## Ca2V2O7 (space group P-1), uniaxial ε_[010] = +3%, ε_⊥ = 0
r2SCAN+D3(BJ) results
theoretical lowest direct bandgap: 3.209 eV
observed: unstrained Ca2V2O7 (P-1): band gap = 2.67 eV (powder, UV-visible absorption edge)

## MgCd4Se2Te3 (space group R3m), P = 6 GPa
HSE06 hybrid DFT results
theoretical lowest direct bandgap: 1.389 eV

## Zn2SnSiN4 (space group I-4), -1% (001) biaxial strain
DFT (PBEsol) results
theoretical lowest direct bandgap: 1.524 eV

## Li2CdSnBr6 (space group R3), +1.5% biaxial strain in the (10-10) plane
M06-SX results
theoretical lowest direct bandgap: 3.861 eV